Simulation summary

compound & space group & case & method & remark & ionization potential [eV] & observed \\
\hline
BeZnO2 & P3m1 & (11-20) surface, 5.9 Å film & LDA & - & 6.49 & - \\
Al₅GaN₆ (10-10) & P31m, No. 157 & 9.4 Å film & HSE06@PBE & - & 6.77 & - \\
PbSiGe₂ (11-20) & P3m1, No. 156 & 10.4 Å film & PBEsol & - & 4.65 & - \\
MgZnO₂ (110) & P4/mmm, No. 123 & 4.2 Å film & HSE06@PBE & - & 5.91 & - \\
WMo2S6 & Cm & sheet, 4 layers & optB88-vdW & doubtful & 5.27 & - \\
LuTaO₄ (010) & Pc, No. 7 & 10.2 Å film & PBE & - & 7.14 & - \\
GaSb & - & (110) film, about 9 Å thick & LDA & - & 4.69 & - \\
SnS₂ (001) & Fd-3m, No. 227 & 5.2 Å film & PBE & - & 5.61 & SnS2 (2H polytype, hexagonal layered, P-3m1): ionisation energy 6.44 eV (single crystal, (001) face, 300 K, XPS valence band and secondary electron cut-off) \\
Sb₂Se₃ & Pnma, No. 62 & 2D form, 1 layer & HSE06@PBE & - & 5.45 & Sb2Se3 (orthorhombic, Pbnm setting, Pnma): ionisation energy 5.13 eV ((100) face, XPS valence band edge and secondary electron cut-off) \\
Ga₃PAs₂ (100) & Imm2, No. 44 & 8.0 Å film & PBE0@PBE & - & 5.85 & - \\
4H-SiC (10-10) & - & 8.0 Å film, hydrogen-capped & HSE06@PBE & - & 5.65 & - \\
SnP (11-20) & P-3m1, No. 164 & 6.2 Å film & BLYP & - & 3.96 & - \\
H₃OCl & - & S atom occupying an O lattice site (SO) in a sheet, 1 in 4 & PBE & doubtful & 7.75 & - \\
Pb₃SSeTe (11-20) & P3m1, No. 156 & 10.9 Å film & PBE & - & 4.50 & - \\
CdHg₂Se₃ (11-20) & P3m1, No. 156 & 8.7 Å film & PBE & - & 5.40 & - \\
GaAlN₂ (11-20) & P3m1, No. 156 & 7.9 Å film & PBE & - & 5.68 & - \\